With HSE06, we obtain for palladium monoselenide (P4_2/mbc) (structure from r2SCAN relaxation) a theoretical least direct gap of 0.99 eV. Calculations on Mg3Al2Si3O12 (Ia-3d) with SCAN yield a volume of 9 Å³ per atom. In the lab, Mg3Al2Si3O12 (Ia-3d) shows a volume of 9.36 Å³/atom (30 K, diffraction). Calculations on potassium monoferrite (Pbca) with HSE06+D3 yield a lattice constant a of 5.543 Å, a lattice constant b of 11.118 Å and a lattice constant c of 15.783 Å. As measured, KFeO2 (Pbca) has a = 5.577, b = 11.227, c = 15.89 Å (diffraction, on the paper's own axes). With revTPSS, we obtain for Bi7O5F11 (C2) an energy of formation of -2.0 eV per atom. With vdW-DF3-opt2, we obtain for gold a bulk modulus of 156 GPa. In experiments on it, the bulk modulus is 165 GPa (typical value). Calculations on B2 ruthenium monoaluminide with optB88-vdW yield a lattice constant a of 3.002 Å. As measured, RuAl (Pm-3m) has a = 2.992 Å (quoted from Fleischer et al.). With revPBE+D3, we obtain for A15 vanadium-gallium a spin moment of V of 0.12 μB. With rVV10, we obtain for inverse Heusler Fe2CoSi (F-43m) a lattice constant a of 5.625 Å. When it is measured, a = 5.64 Å (polycrystal, 295 K, powder X-ray diffraction). With PBEsol, we obtain for dirhodium trisulfide (Pbcn) an energy of formation of -0.6 eV per atom. As measured, it has a formation enthalpy of -262.47 kJ/mol (298 K). Calculations on trirutile-type nickel tantalate with revPBE yield a volume of 12 Å³ per atom. Measurements on it find a volume of 11.33 Å³/atom (diffraction). With PBE0, we obtain for half-Heusler LiCdP an energy of formation of -0.6 eV per atom. Calculations on nickel hexathiohypodiphosphate (C2/m) with PBE+D3 (remark: D3 may have made this false) yield a theoretical least direct gap of 0.72 eV. As measured, it has an optical gap of 1.8 eV (roughly, the onset of absorption above weak d–d peaks, between 10 and 400 K, by spectroscopic ellipsometry, on a single crystal). With evGW0, we obtain for caesium silver bismuth bromide (Fm-3m) (r2SCAN+rVV10 optimized structure) a theoretical least direct gap of 4.02 eV. Experiment gives Cs2AgBiBr6 (Fm-3m) a smallest direct gap of 2.5 eV (film, optical absorption). With r2SCAN+rVV10, we obtain for D022 TaPd3 an energy of formation of -0.5 eV per atom. In experiments on it, the formation enthalpy is -144.4 kJ/mol (direct synthesis calorimetry at 1473 K). With vdW-DF-cx, we obtain for HgIn2Se4 (I-4) an energy of formation of -0.4 eV per atom. Calculations on Na6Si3OS8 (P2_1/c) with SCAN yield a lattice constant a of 6.757 Å, a lattice constant b of 14.253 Å, a lattice constant c of 17.397 Å and a cell angle β of 112.31 degrees. With RPBE, we obtain for dipotassium chromate (Pnma) (remark: it relaxed far from the starting structure; the highest polar mode's) a TO phonon at Γ of 907 cm⁻¹. Calculations on orthorhombic palladium disulfide (Pbca) with OFR2 yield a volume of 19 Å³ per atom. Experiment gives it a volume of 18.99 Å³/atom (diffraction). With MS2, we obtain for Ruddlesden–Popper Sr3Ti2O7 a lattice constant a of 3.899 Å and a lattice constant c of 20.334 Å. Experimentally, it has a = 3.902, c = 20.371 Å (powder, X-ray diffraction). Calculations on CaZn2P2 (calcium zinc phosphide) (P-3m1) with AM05 yield a volume of 18 Å³ per atom. Measurements on it find a volume of 19.31 Å³/atom (diffraction). Calculations on K3B6O10Br (R3m) with vdW-DF3-opt2 yield a volume of 13 Å³ per atom. In experiments on K3B6O10Br (R3m), the volume is 13.08 Å³/atom (293 K, diffraction). With r2SCAN, Reuss's bound at 300 K, we obtain for yttrium monoaluminate (Pnma) a bulk modulus of 201 GPa. When it is measured, the bulk modulus is 192 GPa (GdFeO3-type perovskite, isothermal, from high-pressure compression). With PBEsol+U, we obtain for jamesonite (Pb4FeSb6S14) (using r2SCAN+D4 cell and atomic positions) (remark: on the structure from r²SCAN+D4) an electronic permittivity of 12.5. Calculations on bcc elemental chromium with BEEF-vdW yield an isotropic shear modulus of 124 GPa, an isotropic Young's modulus of 295 GPa, an isotropic Poisson's ratio of 0.185, an elastic constant C11 of 392 GPa, an elastic constant C12 of 37.7 GPa and an elastic constant C13 of 37.7 GPa. When it is measured, the shear modulus is 121 GPa (isotropic-solid value), the Young's modulus is 278.38 GPa (298 K, quasi-isotropic), the Poisson's ratio is 0.21 (isotropic), the C11 is 339.8 GPa (bcc, 298 K) and the C12 is 67.8 GPa (single crystal, 300 K).